Calculated properties

Task: estimate the PBEsol result for LiKH2Se2 (P-4m2).
Answer: conduction-band effective mass 0.37 m₀

Q: What does PBE give for TaHfN (tantalum hafnium nitride) (P4/nmm)?
A: The heat of formation is -0.71 eV per atom.

Q: What does rigid-ion Morse (force field) give for MgSc2SnO6 (magnesium scandium tin oxide) (Imm2)?
A: The lowest zone-center optical phonon frequency (negative if imaginary) is -94.52 cm^-1.

Task: estimate the LAK result for MnVSb2 (manganese vanadium antimonide) (P-3m1).
Answer: near-Fermi-level density of states (DOS, window half-width ≈ 0.2 eV) 0.474 states/eV per atom, average vF 4.514 10⁵ m/s, spin polarisation near the Fermi level 16.41 % and highest spin moment of any atom 3.525 μ_B

Q: What does MACE-MPA-0 (machine-learned potential) give for CdHgO2 (cadmium mercury oxide) (P4/mmm) ((001)-plane biaxial strain: +0.8%)?
A: The strain energy Es is 0.479 meV per atom and the average of the two in-plane principal stresses (tension taken as positive) is 0.650 GPa.

Q: What does r2SCAN give for Hf2Ti3Mo3N8 (hafnium titanium molybdenum nitride) (Pm) (P = 5 GPa)?
A: The near-Fermi-level density of states (DOS, window half-width ≈ 0.4 eV) is 0.351 states/eV per atom.

Q: What does PBEsol give for Pb3Si5 (lead silicide) (Amm2) (strained +1.2% in shear between [001] and [010])?
A: The near-Fermi-level density of states (DOS, window half-width ≈ 0.2 eV) is 0.269 states/eV per atom, the strain energy Es is 0.208 meV per atom and the shearing stress (τ) is 0.215 GPa.

Q: What does r2SCAN give for ZrCoBi (F-43m)?
A: The conduction-band effective mass is 1.55 m₀.

Q: What does rigid-ion Morse (force field) give for 2H-CuScO2 (P6_3/mmc) ((10-10)-plane biaxial strain: +2.4%) (remark: without LO-TO splitting)?
A: The ω_max(Γ) is 763 cm^-1.

Q: What does optB86b-vdW give for bcc tantalum?
A: The near-Fermi-level density of states (DOS, window half-width ≈ 0.2 eV) is 1.335 states/eV per atom and the average vF is 6.001 10⁵ m/s.

Task: estimate the PBEsol result for LiSbWO6 (Imma).
Answer: heat of formation -1.85 eV per atom

Q: What does SCAN give for indium phosphide ((001)-plane biaxial strain: +2%)?
A: The strain energy Es is 5.504 meV per atom and the average of the two in-plane principal stresses (tension taken as positive) is 1.840 GPa.

Task: estimate the WC result for CsBr2F (P4/mmm).
Answer: lowest zone-center optical phonon frequency (negative if imaginary) 45.45 cm^-1

Task: estimate the vdW-DF-C09 result for PtRhNiAl3 (P3m1).
Answer: near-Fermi-level density of states (DOS, window half-width ≈ 0.2 eV) 0.514 states/eV per atom

Q: What does SevenNet-l3i5 (machine-learned potential) give for HfW2TiO8 (hafnium tungsten titanium oxide) (Cmmm) (remark: doubtful: it relaxed to a cell whose proportions differ from the given one's by over 8%)?
A: The average volume per atom is 12.0 Å3/atom.

Task: estimate the PBEsol result for TaHf2GeO8 (Pmm2) (P = 6 GPa).
Answer: average volume per atom 10.3 Å3/atom

Task: estimate the r2SCAN result for BaSrZr2O6 (barium strontium zirconium oxide) (Imm2) (remark: doubtful).
Answer: hole conductivity effective mass (directional harmonic mean) 2.379 m₀

Q: What does PET-MAD-S 1.6 (machine-learned potential) give for OsPBi (Pmn21)?
A: The G_VRH is 97.19 GPa, the modulus of elasticity (Hill average) is 238.9 GPa, the ν (Hill average) is 0.229, the polycrystalline longitudinal sound velocity is 4.739 km/s, the aggregate shear-wave velocity VS is 2.809 km/s and the Debye temperature from elastic constants is 345.1 K.

Task: estimate the GW (G0W0@PBE) result for SnSeS (P1) ((001)-plane biaxial strain: +1%).
Answer: calculated minimum direct band gap 1.440 eV

Task: estimate the r2SCAN+rVV10 result for Ti2Si (titanium silicide) (R-3m).
Answer: near-Fermi-level density of states (DOS, window half-width ≈ 0.2 eV) 0.483 states/eV per atom

Q: What does SevenNet-l3i5+D3(BJ) (machine-learned potential) give for GaAl6N7 (R3m) (-1% biaxial strain in the (0001) plane)?
A: The average volume per atom is 10.4 Å3/atom.

Q: What does PBE give for Hf3TiO8 (I-42m)?
A: The average volume per atom is 11.1 Å3/atom.

Q: What does MACE-MPA-0 (machine-learned potential) give for the Nb-Ta compound NbTa (P4/mmm)?
A: The average volume per atom is 18.6 Å3/atom.

Task: estimate the PET-OMat-S (machine-learned potential) result for WMo5N6 (C2/m) (+1.5% shear strain between [100] and [010]).
Answer: strain energy Es 1.911 meV per atom and shearing stress (τ) 3.979 GPa

Task: estimate the SevenNet-0 (machine-learned potential) result for Sc2InGaO6 (Cm).
Answer: average volume per atom 13.1 Å3/atom

Q: What does PBEsol give for HfZr3O8 (Cmmm) (at 4 GPa) (remark: doubtful)?
A: The hole conductivity effective mass (directional harmonic mean) is 0.697 m₀.

Q: What does PBE give for Na2VAlO4 (sodium vanadium aluminum oxide) (C2/m) (without spin polarization)?
A: The a is 10.98 Å, the cell parameter along the b axis is 2.863 Å, the unit-cell parameter c is 5.194 Å, the volumetric mass density is 3.880 g/cm³ and the mean nearest-neighbour (NN) spacing is 2.059 Å.

Task: estimate the SCAN result for Hf2Fe4InAs (hafnium iron indium arsenide) (R-3m).
Answer: average volume per atom 13.6 Å3/atom

Task: estimate the PBEsol result for TiTaRu2 (P4/mmm) (+2% uniaxial strain along [001]).
Answer: near-Fermi-level density of states (DOS, window half-width ≈ 0.2 eV) 0.797 states/eV per atom, average vF 3.421 10⁵ m/s, strain energy Es 2.694 meV per atom and axial stress under uniaxial loading (tensile positive) 3.336 GPa

Task: estimate the HSE06@PBE result for HfZn2GeO6 (R3) (with the lattice vectors of Zn2HfSnO6).
Answer: calculated minimum direct band gap 4.453 eV

Q: What does PBE give for YVO3 (Imma) (-2% uniaxial strain along [010])?
A: The near-Fermi-level density of states (DOS, window half-width ≈ 0.2 eV) is 0.544 states/eV per atom, the spin polarisation near the Fermi level is 99.89 % and the highest spin moment of any atom is 1.756 μ_B.
In experiments on unstrained YVO3 (low-temperature perovskite phase (below 75 K), Pnma), the ordered moment is 1.72 μB (single crystal, for V, neutron diffraction magnetic refinement).

Q: What does WC give for YBa2Cu3O7 (yttrium barium copper oxide) (Pmmm) ([100] axis strained by +2%, remaining dimensions unchanged) (remark: doubtful)?
A: The near-Fermi-level density of states (DOS, window half-width ≈ 0.4 eV) is 0.360 states/eV per atom.